r2SCAN+rVV10 run on BaTh2Se4S2 [Immm] finished: solar absorptance of a flat surface = 62 %, LSPR quality factor −ε′/ε″ (λ = 633 nm) = 0.00, reflectance R at λ = 633 nm = 39 %
r2SCAN meta-GGA run on K2ZnO2 [Ibam] finished: D_calc = 3.49 g/cc, signed distance to the hull of all other phases (positive above) = -18 meV atom⁻¹, E_coh per atom = 3.25 eV atom⁻¹; vs measured: density 3.36 g/cm³ (orthorhombic)
r2SCAN+rVV10 run on I4Li3Na [No. 31] finished: D_calc = 3.33 g/cc, E_coh per atom = 2.84 eV atom⁻¹
r2SCAN+rVV10 run on KSbZn [No. 187] finished: average volume per atom = 30.8 Å³/atom; vs measured: KSbZn (P63/mmc): volume 31.24 Å³/atom (diffraction)
r2SCAN meta-GGA run on HfO4Pb [No. 29] finished: theoretical energy band gap = 1.54 eV
DD-r2SCANH with spin-orbit coupling run on CsF4Sb [No. 4] finished: theoretical energy band gap = 7.74 eV
r2SCAN+rVV10 run on As2GeK2 [No. 72] finished: formation energy = -0.51 eV atom⁻¹
HSE06 hybrid DFT run on CrGaMoSc [No. 131] finished: theoretical Eg^dir = 0.79 eV